Calculated properties

rhombohedral InAlN<sub>2</sub> (R-3m, rhombohedral) (+1% biaxial strain parallel to (0001)) was studied in PBEsol, where its single-crystal elastic constant C33 equals 445.8 GPa, its single-crystal elastic constant C44 equals 118.6 GPa, its strain energy per atom equals 3.136 meV per atom, its mean biaxial stress (tension positive) equals 4.841 GPa, its Poisson's ratio (Voigt–Reuss–Hill average) equals 0.237 and its polycrystalline P-wave velocity equals 7.452 km s⁻¹.
monoclinic B<sub>4</sub>PN<sub>3</sub> (Cm, monoclinic) was studied in PBE, where its electron effective mass equals 0.44 m_0.
Within PW91, HfGa2 (P6/mmm) is found to have a ΔH<sub>f</sub> of -0.26 eV atom⁻¹.
half-Heusler ScNiSb (F-43m) was studied in PBEsol, where its lattice parameter a equals 6.036 angstrom, its ρ equals 6.809 g/cm3, its average distance from each atom to its closest neighbor equals 2.614 angstrom, its shortest Sc nearest-neighbour distance equals 2.614 angstrom and its largest Sc–ligand distance in the first coordination shell equals 2.614 angstrom. In the lab, it shows a = 6.065 Å (MgAgAs type (half-Heusler)).
Within GW (G₀W₀@PBEsol), 3C-GaP (-3% biaxial strain parallel to (111)) is found to have a calculated E<sub>g</sub>^dir of 2.813 eV. In experiments on unstrained GaP (F-43m), the smallest direct gap is 2.77 eV (E0 transition).
Within PBEsol, AgPdSn2 (P-3m1) is found to have a ρ of 8.936 g/cm3, an average distance from each atom to its closest neighbor of 2.738 angstrom, a lattice parameter a of 4.168 angstrom, a lattice constant c of 5.578 angstrom and an average distance from the Pd site to its 8 nearest neighbors of 2.738 angstrom.
Within PBEsol, 3C-SiC (F-43m, cubic) is found to have a VRH shear modulus G of 187.2 GPa, a Young's modulus (Voigt–Reuss–Hill average) of 438.3 GPa, a single-crystal elastic constant C11 of 390.3 GPa, a single-crystal elastic constant C12 of 137.8 GPa and a single-crystal elastic constant C44 of 243.8 GPa. In experiments on it, the shear modulus is 168.3 GPa (β, cubic), the Young's modulus is 490 GPa (β, whisker), the C11 is 390 GPa (cubic), the C12 is 142 GPa (zinc blende (3C, beta), quoted earlier experiment) and the C44 is 256 GPa (zinc blende (3C, beta), quoted earlier experiment).
Within r²SCAN, monoclinic CuAl<sub>5</sub> (P2/m, monoclinic) is found to have an average volume per atom of 15.1 Å^3/atom.
Within HSE06@PBE, tetragonal SnSiO<sub>4</sub> (I-4, tetragonal) (-1.2% uniaxial strain parallel to [001]) is found to have a calculated VBM–CBM gap of 5.13 eV.
rock-salt CaO was studied in TPSS, where its average volume per atom equals 13.9 Å^3/atom. Measurements on it find a volume of 13.92 Å³/atom (298 K, diffraction).
alpha-CaF<sub>2</sub> (+2% biaxial strain parallel to (111)) was studied in PBEsol, where its lowest zone-center optical phonon frequency (negative if imaginary) equals 226.4 cm⁻¹, its orientation-averaged phonon thermal conductivity at 300 K equals 6.922 W m-1 K-1, its lattice thermal conductivity perpendicular to the c axis at 300 K equals 6.460 W m-1 K-1, its κ<sub>L</sub> along the c axis at 300 K equals 7.846 W m-1 K-1 and its average lattice thermal conductivity of the isotopically pure crystal at 300 K equals 6.947 W m-1 K-1. Experiment gives unstrained CaF2 (Fm-3m) a thermal conductivity of 9.7 W/(m K) (295 K, two-strip method). Experiment gives unstrained CaF2 (cubic, Fm-3m) a thermal conductivity of 9.71 W/(m K) (single crystal, 309 K). Experiment gives unstrained CaF2 (fluorite, Fm-3m) a thermal conductivity of 9.71 W/(m K).
Within PET-OMAD-S (machine-learned potential), Ba4TeSe3 (Pm-3m) is found to have a polycrystalline transverse sound velocity of 1.933 km s⁻¹ and an elastic Debye temperature θ<sub>D</sub> of 192.1 K.
Within PBEsol, tetragonal ScAlN<sub>2</sub> (P4/nmm, tetragonal) is found to have a ΔH<sub>f</sub> of -1.65 eV atom⁻¹.
cubic LuH<sub>2</sub> was studied in PBEsol, where its average DOS within approximately ±0.2 eV of the Fermi level equals 0.192 states/eV per atom, its average v<sub>F</sub> equals 7.196 10⁵ m/s, its VRH shear modulus G equals 59.71 GPa, its Young's modulus (Voigt–Reuss–Hill average) equals 149.0 GPa, its single-crystal elastic constant C11 equals 149.9 GPa and its single-crystal elastic constant C12 equals 72.82 GPa.
Within PET-MAD-S 1.6 (machine-learned potential), InScAl2N4 (I-4) (remark: without LO-TO splitting) is found to have a highest Γ-point phonon frequency of 704 cm⁻¹.
Within r²SCAN, TiAl3-type VPt<sub>3</sub> is found to have a net magnetic moment μ of 0.26 μB/atom. Experiment gives VPt3 (I4/mmm) a saturation moment per atom of 0.025 μB (4.2 K, high-field magnetization to 150 kOe).